As measured, Li2S (Fm-3m) at ambient pressure has a volume of 15.62 Å³/atom (diffraction). GGA-PBEsol predicts that antifluorite Li2S (Fm-3m) (at 6 GPa) has a volume of 13.4 Å³ per atom.
r²SCAN gives NiPtCu2 (I4/mmm) a formation energy of -0.06 eV per atom.
Experimentally, unstrained Al (Fm-3m) has a volume of 16.41 Å³/atom (diffraction). RPBE gives Al ((110)-plane biaxial strain: -0.5%) (remark: doubtful: the k-mesh, or the interpolation on it, may be too coarse) a volume of 16.5 Å³ per atom.
In the lab, unstrained YGa2 (P6/mmm) shows a = 4.217, c = 4.111 Å (diffraction). GGA-PBEsol predicts that YGa2 (P6/mmm) (-0.75% biaxial strain in the (11-20) plane) has a lattice constant a of 4.141 Å, a lattice constant c of 4.016 Å, a density of 6.322 g/cm³, a mean distance to the nearest neighbour of 2.633 Å, a shortest distance from Ga to its first shell of neighbours of 2.392 Å and a longest distance from Ga to its first shell of neighbours of 2.400 Å.
MACE-MPA-0 (machine-learned potential) predicts that TiAlRu2 (P4/mmm) has a volume of 14.1 Å³ per atom.
WC+SOC gives LiPt5 (P6/mmm) a density of states within about 0.2 eV of the Fermi level of 0.728 states/eV per atom.
GGA-PBEsol gives CaGaN (P4/nmm) a formation energy of -0.80 eV per atom.
As measured, unstrained Cu (Fm-3m) has a plasma energy of 8.9 eV, a plasma energy of 9.3 eV (bulk, Drude parameter) and a plasma energy of 8.8 eV (Drude fit to optical data). r²SCAN predicts that Cu (Fm-3m) (+0.75% biaxial strain in the (001) plane) has a density of states within about 0.2 eV of the Fermi level of 0.285 states/eV per atom, a mean Fermi velocity of 11.40 10⁵ m/s, a Drude plasma energy (mean over directions) of 9.263 eV, a Drude plasma energy (in the basal plane) of 9.270 eV, a Drude plasma energy (along c) of 9.249 eV and a resistivity times mean free path, ρλ (mean over directions) of 6.591 10⁻¹⁶ Ω m².
Experiment gives CaSe (Fm-3m) a smallest direct gap of 4.9 eV (NaCl type, single crystal, 2 K, direct gap at X point). HSE06@PBE predicts that rock-salt CaSe has a calculated smallest direct gap of 4.125 eV.
r²SCAN gives TiCuAl (F-43m) a bulk modulus of 119 GPa.
GGA-PBE gives LuRu2Si2 (I4/mmm) (remark: doubtful: it includes the strain energy of another functional's geometry) a formation energy of -0.84 eV per atom.
rSCAN gives half-Heusler TiNiSb a density of states within about 0.2 eV of the Fermi level of 0.985 states/eV per atom and a mean Fermi velocity of 2.659 10⁵ m/s.
GGA-PBEsol predicts that beta-Sn (I41/amd) has a density of states within about 0.4 eV of the Fermi level of 0.481 states/eV per atom.
GGA-PBE gives cubic Laves phase Al2La (Fd-3m) a volume of 22.6 Å³ per atom.
Experiment gives AuAl2 (Fm-3m) at ambient pressure a band gap of 0 eV (a metal, no gap). r²SCAN predicts that purple plague (AuAl2) (at 5 GPa) has a calculated band gap of 0.00 eV.
GGA-PBEsol gives InB2P3 (I-4m2) (remark: doubtful) a density of states within about 0.2 eV of the Fermi level of 0.058 states/eV per atom.
In experiments on Al0.5In0.5N (alloy, wurtzite, P63mc), the optical gap is 2.56 eV (film, sputtered on sapphire, degenerate n-type 10^20-10^21 cm-3, Burstein-Moss shifted). RPBE gives InAlN2 (P3m1) a calculated band gap of 1.00 eV.
Experimentally, unstrained Na2Te (Fm-3m) has a volume of 32.60 Å³/atom (diffraction). PET-OMat-S (machine-learned potential) predicts that antifluorite Na2Te (+0.8% [110] uniaxial strain) has a volume of 33.0 Å³ per atom.
GGA-PBEsol predicts that Si2GeSn (P-4m2) ((001)-plane biaxial strain: -1%) has a shear modulus (Hill average) of 46.10 GPa, a Young's modulus (Hill average) of 114.4 GPa, an elastic constant C11 of 143.4 GPa, an elastic constant C12 of 26.06 GPa, an elastic constant C13 of 49.89 GPa and an elastic constant C33 of 123.9 GPa.
GGA-PBEsol predicts that cubic BAs (F-43m) has a hole mass (harmonic mean over directions) of 0.231 m_e.
LAK gives Li2IrGa (F-43m) a density of states within about 0.2 eV of the Fermi level of 0.275 states/eV per atom and a mean Fermi velocity of 8.744 10⁵ m/s.
GGA-PBEsol predicts that Ti2NbVN4 (Cmmm) has a density of states within about 0.2 eV of the Fermi level of 0.490 states/eV per atom, a shear modulus (Hill average) of 185.3 GPa, a Young's modulus (Hill average) of 465.1 GPa, a Poisson's ratio (Hill average) of 0.255, a longitudinal speed of sound in a polycrystal of 9.289 km/s and a transverse speed of sound in a polycrystal of 5.325 km/s.
GGA-PBEsol predicts that ZnO (at 4 GPa) has a change in volume of -2.542 %.
In experiments on BeO (P63mc) at ambient pressure, the volume is 6.90 Å³/atom (diffraction). PET-OMat-S (machine-learned potential) predicts that wurtzite BeO (at 20 GPa) has a volume of 6.5 Å³ per atom.